| Crystal | Space group | Case | Functional | Remark | Result | lab value |
|---|---|---|---|---|---|---|
| Ba2NF | P-3m1, #164 | +1.5% (0001) biaxial strain | DFT (PBE) | - | volume per atom 23.7 Å^3/atom | - |
| NiIrGeSi | P4mm, #99 | - | SevenNet-0 (machine-learned potential) | - | lowest zone-center optical phonon frequency (negative if imaginary) 57.54 cm^-1 | - |
| lead hafnium niobium oxide (Pb2HfNbO6) | I4mm, #107 | - | DFT (PBEsol) | - | E_form -2.28 eV atom⁻¹ | - |
| indium aluminum phosphide (InAl4P5) | R3m, #160 | [0001] axis strained uniaxially by +0.5% | DFT (PBE) | - | calculated smallest valence-to-conduction band gap at the same k-point 2.058 eV | - |
| wurtzite CuI | P63mc | -0.8% uniaxial strain along [0001] | WC | - | strain energy per atom 0.363 meV per atom; uniaxial stress σ (positive in tension) -0.520 GPa | - |
| hafnium cobalt ruthenium silicide (Hf2CoRu3Si4) | C222, #21 | - | PET-OMat-S (machine-learned potential) | - | arithmetic mean of the Voigt and Reuss shear moduli 78.53 GPa; VRH-averaged elastic modulus E 207.4 GPa | - |
| BaSb2O6 | P-31m, #162 | lattice parameters set to SrSb2O6 values | DFT (PBE) | - | total (electronic + ionic) dielectric constant 9.3 | - |
| GaPO4 | I-4 | +2.4% uniaxial strain along [110] | DFT-LDA | - | strain energy per atom 0.657 meV per atom; uniaxial stress σ (positive in tension) 0.659 GPa | - |
| Sn9Si3O16 | C222 | +3% biaxial strain in the (001) plane | optB86b-vdW | - | calculated band gap 1.76 eV | - |
| WPb2 intermetallic | P6422, #181 | - | SevenNet-0 (machine-learned potential) | doubtful: it relaxed to a cell whose proportions differ from the given one's by over 8% | E_form 1.19 eV atom⁻¹ | - |
| Fe2Ni3 intermetallic | R-3m, #166 | +0.75% (0001) biaxial strain | DFT (PBE) | - | calculated band gap 0.00 eV | - |
| CaBe2As2 | P-3m1 | -2% uniaxial strain along [0001] | DFT (PBEsol) | - | strain energy per atom 3.054 meV per atom; uniaxial stress σ (positive in tension) -2.734 GPa | - |
| Cd6S3Se2Te | Cm | - | DFT-LDA | - | E_form -0.55 eV atom⁻¹ | - |
| ReAl6 intermetallic | Cmcm, #63 | [100] axis strained uniaxially by +0.8% | DFT (PBE) | - | longest Re–neighbour distance in the first coordination sphere 2.689 Å | - |
| MnFe2Al | I4/mmm | - | HSEsol | - | largest atomic spin magnetic moment 3.394 μB | - |
| PtPdSTe | Pmm2, #25 | - | DFT-LDA | doubtful: it includes the strain energy of another functional's geometry | E_form -0.24 eV atom⁻¹ | - |
| cubic BaTiO3 | Pm-3m | - | PBE0 | - | calculated band gap 3.98 eV | band gap 3.41 eV (thermal gap from high-temperature equilibrium conductivity (above 600 C), conductivity minimum vs PO2) |
| Hf3S2Se2Te2 | - | sheet, +0.5% biaxial strain in its plane | r2SCAN meta-GGA | - | vacuum work function 4.86 eV | - |
| cesium rubidium fluoride (Cs3RbF4) | Cmmm, #65 | [100] axis strained uniaxially by -0.75% | DFT (PBE) | - | longest Rb–neighbour distance in the first coordination sphere 2.958 Å; avg. transverse strain εT 0.232 % | - |
| magnesium zinc oxide (Mg3Zn2O5) | R-3m, #166 | P = 2 GPa | PET-MAD-S 1.6 (machine-learned potential) | - | volume per atom 9.4 Å^3/atom | - |
| indium gold antimonide (InAuSb2) | R3m, #160 | - | PET-OMat-S (machine-learned potential) | - | bulk modulus K 43 GPa | - |
| Cd3SSeTe | P3m1, #156 | - | PET-OMAD-S (machine-learned potential) | - | bulk modulus K 49 GPa | - |
| cassiterite (SnO2) | - | [001] axis strained uniaxially by -1% | rigid-ion Morse (force field) | - | volume per atom 11.9 Å^3/atom | unstrained SnO2 (P42/mnm): volume 11.92 Å³/atom (diffraction) |
| scandium iron chloride (ScFeCl6) | - | nanosheet, in-plane εxx = εyy = +2% | DFT (PBEsol) | - | largest atomic spin magnetic moment 3.848 μB; strain energy per atom 2.252 meV per atom; mean in-plane 2D stress (positive = tensile) 0.560 N/m | - |
| hafnium titanium oxide (HfTi3O8) | C2/m, #12 | [001] axis strained uniaxially by -0.8% | PET-OMat-S (machine-learned potential) | - | strain energy per atom 0.317 meV per atom; uniaxial stress σ (positive in tension) -1.104 GPa | - |
| SnSiO4 | Cmmm, #65 | lattice parameters set to GeSiO4 values | DFT (PBEsol) | - | avg. NN distance rNN 1.754 Å; mean distance between the tin site and the 6 closest atoms 1.948 Å | - |
| LuF3 | P-3m1 | - | DFT-LDA | - | calculated band gap 6.32 eV | - |
| GeSb2S4 | R3m, #160 | [0001] axis strained uniaxially by -0.5% | rVV10 | - | volume per atom 24.2 Å^3/atom | - |
| Zn2PCl | P3m1, #156 | +3% (0001) biaxial strain | PBE+D3(BJ) | - | lattice parameter a 4.078 Å; lattice parameter c 6.427 Å; theoretical density 3.536 g cm⁻³; avg. NN distance rNN 2.368 Å; shortest Zn nearest-neighbour distance 2.259 Å; longest Zn–neighbour distance in the first coordination sphere 2.594 Å | - |
| silver iodide (Ag2I3) | R-3c, #167 | P = 1.5 GPa | r2SCAN meta-GGA | - | volume per atom 31.0 Å^3/atom | - |
| LaScGe | I4/mmm | - | DFT (PBEsol) | - | E_form -0.74 eV atom⁻¹ | - |
| tungsten titanium oxide (WTiO4) | P-6m2, #187 | lattice parameters set to WMoO4 values | PBE+D3(BJ) | without LO-TO splitting | highest optical phonon frequency at Γ 726 cm^-1 | - |